Q: What does PBEsol give for WTi2Al3 (Amm2) (-2.4% uniaxial strain along [001])?
A: The mean atomic volume is 15.3 Å3/atom.

Q: What does r²SCAN give for Mo3PbO8 (Immm)?
A: The mean atomic volume is 12.6 Å3/atom.

Q: What does PBEsol give for Ca2Ti2As2OCl2 (I4/mmm) (-0.75% biaxial strain in the (001) plane)?
A: The density of states within about 0.2 eV of the Fermi energy is 0.465 states/eV per atom, the maximum local spin moment is 0.000 μ_B, the strain energy is 1.474 meV per atom and the ⟨σ$_{∥}$⟩ (tension positive) is -1.678 GPa.

Q: What does vdW-DF-cx give for Al$_{2}$Rh$_{3}$Ni$_{2}$Nb (P3m1, No. 156) (in the NbNi$_{2}$Cu$_{3}$Al$_{2}$ lattice)?
A: The density of states within about 0.2 eV of the Fermi energy is 0.689 states/eV per atom.

Task: estimate the r²SCAN result for MoCo2Pt (P4/mmm).
Answer: single-crystal elastic constant C12 159.7 GPa, single-crystal elastic constant C13 180.9 GPa, single-crystal elastic constant C33 278.4 GPa, single-crystal elastic constant C44 171.5 GPa, maximum local spin moment 1.289 μ_B and Poisson's ratio ν$_{H}$ in the Hill approximation 0.289

Q: What does SevenNet-0 (machine-learned potential) give for Nb2Cr3 (I4/mmm)?
A: The formation enthalpy is 0.07 eV per atom.

Task: estimate the HSE06 result for IrCu4Al2 (R-3m).
Answer: mean atomic volume 13.3 Å3/atom

Q: What does HSE06 give for TiZnF$_{6}$ (Fm-3m, No. 225)?
A: The calculated direct gap E$_{g}$,dir is 6.761 eV.

Q: What does HSE06+D3(BJ) give for TiNb3S4Se4 (P3m1) (at 1.5 GPa)?
A: The total magnetic moment per atom is 0.22 μ_B/atom.

Q: What does WC give for Ta3Nb (Cmcm)?
A: The calculated band gap is 0.00 eV.

Q: What does HSE06 give for Cu$_{2}$MgBaP$_{2}$ (P-3m1, No. 164) (biaxial ε$_{∥}$ = -1.5%, (10-10) plane)?
A: The density of states within about 0.2 eV of the Fermi energy is 0.025 states/eV per atom.

Q: What does EV93 give for a sheet of YI3?
A: The electron effective mass is 0.64 m_e.

Task: estimate the HSE06 result for orthorhombic BaSiO$_{3}$ (biaxial ε$_{∥}$ = -2.4%, (001) plane).
Answer: onset of the high-absorption region (α ≥ 10/μm) 7.614 eV, R(589 nm) 6.393 %, RI at 589 nm 1.677, extinction coefficient at 589 nm 0.000, RI at 193 nm 1.885 and extinction coefficient at 193 nm 0.000
When unstrained BaSiO3 (P212121) is measured, the refractive index is 1.67.

Q: What does HSE06 give for SnCd$_{2}$Pb$_{2}$Se$_{5}$ (C2/m, No. 12)?
A: The calculated direct gap E$_{g}$,dir is 0.988 eV.

Task: estimate the PET-OMat-S (machine-learned potential) result for Sc$_{4}$SiSe$_{3}$ (Cmmm, No. 65).
Answer: B$_{0}$ 79 GPa

Q: What does r2SCAN+D4 give for tetradymite-type Sb$_{2}$SeTe$_{2}$ (remark: doubtful: it includes the strain energy of another functional's geometry)?
A: The formation enthalpy is -0.20 eV per atom.

Q: What does PBEsol give for Pt$_{12}$Cr$_{3}$Mn (Im-3m, No. 229)?
A: The B$_{0}$ is 261 GPa.

Q: What does revM11 give for CaRhO6Br (P312)?
A: The calculated band gap is 7.44 eV.

Task: estimate the PET-OMAD-S (machine-learned potential) result for ordered InAs$_{0.875}$Sb$_{0.125}$ (P-4m2, No. 115).
Answer: formation enthalpy -0.18 eV per atom

Q: What does r2SCAN+D3(BJ) give for C4H4O2 (P21) (+1% biaxial strain in the (001) plane)?
A: The mean atomic volume is 9.9 Å3/atom.
In the lab, unstrained C4H4O2 (P21) shows a volume of 10.46 Å³/atom (154 K, diffraction).

Task: estimate the LDA result for TaScS$_{4}$ (P2/m, No. 10) (biaxial ε$_{∥}$ = +0.8%, (100) plane).
Answer: density of states within about 0.2 eV of the Fermi energy 0.115 states/eV per atom, strain energy 1.283 meV per atom and ⟨σ$_{∥}$⟩ (tension positive) 1.329 GPa

Q: What does HSE06 give for In$_{3}$ZnCo$_{8}$Mn$_{4}$ (Pm-3m, No. 221) (biaxial ε$_{∥}$ = +0.5%, (110) plane)?
A: The total magnetic moment per atom is 1.77 μ_B/atom.

Q: What does r²SCAN give for Hf4ZrCo5 (P4/mmm)?
A: The formation enthalpy is -0.43 eV per atom.

Q: What does LDA give for ZrTiSe4 (P2/m)?
A: The mean atomic volume is 21.6 Å3/atom.
Experiment gives it a volume of 23.13 Å³/atom (diffraction).

Task: estimate the LAK result for CdNiPtTi (I-4m2, No. 119) (in the TiPtNiZn lattice).
Answer: total magnetic moment per atom 0.01 μ_B/atom

Task: estimate the SCAN+rVV10 result for O (P41212) (at 2 GPa).
Answer: total magnetic moment per atom 1.00 μ_B/atom

Task: estimate the r²SCAN result for anti-Ruddlesden–Popper Bi$_{2}$Ca$_{4}$O (biaxial ε$_{∥}$ = +1.5%, (100) plane).
Answer: mean atomic volume 27.2 Å3/atom

Task: estimate the r2SCAN+SOC result for Al$_{3}$NiPt$_{2}$Hf$_{3}$ (P-62m, No. 189).
Answer: density of states within about 0.2 eV of the Fermi energy 0.255 states/eV per atom

Q: What does HSE06 give for cubic TaKO$_{3}$ (biaxial ε$_{∥}$ = +2%, (110) plane) (remark: doubtful)?
A: The hole eff. mass (directional harmonic avg.) is 1.426 m_e.

Task: estimate the r²SCAN result for PdZrSi (P-62m, No. 189).
Answer: mass per unit volume 7.577 g cm⁻³, nearest-neighbor distance averaged over all atoms 2.601 Å, unit cell dimension a 6.642 Å, lattice parameter c 3.884 Å and d$_{min}$(Pd–any atom) 2.519 Å

Task: estimate the HSE06 result for Ag2AlGaSe4 (I-4).
Answer: calculated direct gap E$_{g}$,dir 1.893 eV and median of the optical transition energies 6.240 eV

Q: What does LDA give for PtVTiS$_{6}$ (Cm, No. 8) (biaxial ε$_{∥}$ = -3%, (010) plane)?
A: The mean atomic volume is 16.3 Å3/atom.